DFT results

trigonal Mg₃P₂ (magnesium phosphide) (P-3m1)
functional: r²SCAN
volume per atom: 19.3 Å^3/atom
expt.: Mg3P2 (Pn-3m): volume = 20.75 Å³/atom (diffraction)

GaAlO3 (R32), -3.6% biaxial strain in the (10-10) plane
functional: PBE+SOC
volume per atom: 9.0 Å^3/atom

hexagonal TiTaSi₂ (titanium tantalum silicide) (P-6m2), -1.2% biaxial strain in the (010) plane
functional: PBEsol
volume per atom: 15.1 Å^3/atom

CaZn3O4 (Pmm2)
functional: PBEsol
remark: doubtful: it relaxed to a cell whose proportions differ from the given one's by over 8%
volume per atom: 13.0 Å^3/atom